| crystal | symmetry | system | theory | calculated Eg^dir [eV] | lab value |
|---|---|---|---|---|---|
| ordered Mg0.5Zn0.5O | No. 115 | -3% equibiaxial strain in (001), other strain components zero | GW (G0W0@PBE) | 4.120 | Mg0.5Zn0.5O (alloy, P63mc): band gap 4.5 eV (film) |
| Ca2NBr | No. 166 | +2.25% (0001) biaxial strain | DFT (PBEsol) | 2.344 | - |